{"formula": "InGaCl6", "sg": "C2", "xc": "PET-OMat-S+D3(BJ) (machine-learned potential)", "Hill shear modulus [GPa]": 8.85, "Young's modulus (Voigt–Reuss–Hill average) [GPa]": 22.67, "Poisson's ratio (Hill)": 0.281}
{"formula": "ZnIn₃AsSe₄", "sg": "P1", "case": "P1 ordered phase, 44% dissimilar pairs", "xc": "PET-OMAD-S (machine-learned potential)", "relative energy vs. the P1 ordering with 50% heteroatomic pairs [meV/atom]": 5.430}
{"formula": "quadruple perovskite SrCu₃Sn₄O₁₂", "xc": "MACE-MPA-0 (machine-learned potential)", "Hill shear modulus [GPa]": 79.93, "Young's modulus (Voigt–Reuss–Hill average) [GPa]": 207.6, "elastic stiffness constant C11 [GPa]": 298.8, "elastic stiffness constant C12 [GPa]": 108.3, "elastic stiffness constant C44 [GPa]": 71.09, "Poisson's ratio (Hill)": 0.299}
{"formula": "NaCrTe₂", "sg": "R-3m", "xc": "DFT-r2SCAN", "net magnetization [μB/atom]": 0.75, "experiment": "NaCrTe2 (P-3m1): saturation moment per atom 0.65 μB (single crystal, in a saturating field, 2 K, SQUID magnetometry)"}
{"formula": "LaSeCl", "sg": "Pnma", "xc": "MACE-MPA-0 (machine-learned potential)", "ΔEf [eV per atom]": -2.28}
{"formula": "Cr", "sg": "Pm-3n", "xc": "DFT-r2SCAN", "unit-cell parameter a [Å]": 4.493, "density ρ [g/cm³]": 7.618, "mean distance to the closest neighbouring atom [Å]": 2.313, "experiment": "a = 4.588 Å (Cr3Si type), density 7.152 g/cm³ (Cr3Si type)"}
{"formula": "Cs₂AgRhF₆", "sg": "Fm-3m", "xc": "LDA+U", "lowest zone-center optical phonon frequency (negative if imaginary) [cm-1]": 72.26}
{"formula": "Ta₅RuGe₂", "sg": "P-4m2", "xc": "DFT-PBEsol", "ΔEf [eV per atom]": -0.29}
{"formula": "TaNbS4", "sg": "Cm", "xc": "MS-PBEl", "remark": "doubtful: it includes the strain energy of another functional's geometry", "energy relative to the ordered Pm structure [meV/atom]": 0.873}
{"formula": "GaAlSTeSe", "sg": "P1", "case": "-0.5% biaxial strain in the (100) plane", "xc": "DFT-r2SCAN", "theoretical Eg^dir [eV]": 2.364}
{"formula": "InAl₃AsPSb₂", "sg": "I2₁2₁2₁", "xc": "DFT-HSE06", "theoretical energy gap [eV]": 1.65}
{"formula": "Fe₂Ni₁₂AlGa", "sg": "I4/mmm", "xc": "DFT-r2SCAN", "density of states within about 0.4 eV of the Fermi energy [states/eV per atom]": 0.556, "spin polarization ratio near the Fermi energy [%]": -46.36, "largest local spin magnetic moment μ_spin [μB]": 3.138}
{"formula": "Al₇PAs₆", "sg": "R3m", "case": "(0001)-plane biaxial strain: +2%", "xc": "GFN1-xTB (tight binding)", "V/N [Å3/atom]": 22.2}
{"formula": "α-gallium sesquioxide", "sg": "R-3c", "case": "sheared by +1.5% between the [0001] and [11-20] axes", "xc": "GFN1-xTB (tight binding)", "elastic strain energy [meV/atom]": 0.054, "stress in shear [GPa]": 0.110}
{"formula": "MgAu8", "sg": "I4/mmm", "xc": "DFT-r2SCAN", "density ρ [g/cm³]": 16.92, "mean distance to the closest neighbouring atom [Å]": 2.876, "unit-cell parameter a [Å]": 8.758, "c-axis lattice parameter [Å]": 4.094, "mean distance between the gold site and the 12 closest atoms [Å]": 2.915}
{"formula": "TiCo₅Pt₄", "sg": "P4/mmm", "xc": "WC", "remark": "doubtful: it includes the strain energy of another functional's geometry", "ΔEf [eV per atom]": -0.04}